Calculated properties

Crystal & Symmetry & Case & lab value & Theory & Remark & Result \\
\hline
AlTiCN & R3m & - & - & MACE-MPA-0 (machine-learned potential) & - & formation energy -0.83 eV atom⁻¹ \\
tetragonal Al2WTi & P4/mmm & - & - & r2SCAN & - & softest optical mode frequency at q = 0 (negative if unstable) 118.9 cm^-1 \\
B3 BeSe & - & +2.4% uniaxial strain along [110] & - & PBEsol & - & GH 52.73 GPa; Young's modulus E in the Hill approximation 128.4 GPa; energy relative to the unstrained structure 3.709 meV atom⁻¹; σ (uniaxial, tension positive) 3.080 GPa; Poisson's ratio (Hill) 0.218 \\
trigonal AlCuAg & P3m1 & - & - & EAM (force field) & - & mean atomic volume 15.4 Å³/atom \\
antifluorite SnMg2 & - & on the lattice of Mg2Pb & - & PBEsol & - & density of states N(E) averaged over approximately EF ± 0.2 eV 0.091 states/eV per atom \\
cubic BAs & F-43m & +1.2% biaxial strain in the (001) plane & - & PBEsol on HSE06 bands+SOC & - & electron mobility (directional average, 300 K) 2018 cm² V⁻¹ s⁻¹; electron mobility (strain-plane average, 300 K) 2806 cm² V⁻¹ s⁻¹; out-of-plane electron mobility at 300 K under in-plane strain 442.9 cm² V⁻¹ s⁻¹; 300 K hole mobility μp, avg. over crystal directions 5829 cm² V⁻¹ s⁻¹; mean mobility of holes parallel to the strained plane at 300 K 6042 cm² V⁻¹ s⁻¹; p-type carrier mobility at 300 K, perpendicular to the plane of applied strain 5401 cm² V⁻¹ s⁻¹ \\
cubic TaKO3 & - & at 2 GPa & TaKO3 (Pm-3m) at ambient pressure: highest zone-centre phonon = 543 cm⁻¹ (powder, 300 K, infrared reflectivity) & PBEsol & without LO-TO splitting & top zone-centre optical mode 546 cm^-1 \\
rhombohedral YKTe2 & R-3m & - & - & r2SCAN & - & effective mass of electrons 0.47 m_e \\
tetragonal InScLuN3 & I4mm & - & - & PET-MAD-S 1.6 (machine-learned potential) & without LO-TO splitting & top zone-centre optical mode 585 cm^-1 \\
tetragonal Al3GaN4 & P-4m2 & - & Al3GaN4 (alloy, P63mc): band gap = 5.2 eV (film, doped, 295 K, photoluminescence) & PBE0@PBE & - & theoretical bandgap energy 5.18 eV \\
orthorhombic MoTa & Cmmm & - & - & r2SCAN & - & mean atomic volume 16.7 Å³/atom \\
Ge3Si & P-4m2 & -3% biaxial strain in the (001) plane & - & vdW-DF-cx & - & mean atomic volume 21.8 Å³/atom \\
rock-salt BaTe & Fm-3m & -2% biaxial strain in the (110) plane & - & mBJ & doubtful & effective mass of electrons 0.42 m_e \\
hexagonal Nb2CSi & P-6m2 & - & - & PET-OMAD-S (machine-learned potential) & - & GH 100.4 GPa; Young's modulus E in the Hill approximation 257.3 GPa; elastic modulus C11 288.8 GPa; elastic modulus C12 163.4 GPa; elastic modulus C13 117.5 GPa; elastic modulus C33 395.9 GPa \\
rhombohedral GaInN2 & R-3m & -1% biaxial strain in the (0001) plane & In0.5Ga0.5N (alloy, wurtzite, P63mc): band gap = 1.75 eV (film, 295 K, optical absorption) & HSE06@PBE & - & theoretical min. direct gap 1.810 eV \\
Zr3Al & Pm-3m & at 2 GPa & Zr3Al (Pm-3m) at ambient pressure: volume = 21.18 Å³/atom (diffraction) & PBE & - & mean atomic volume 20.6 Å³/atom \\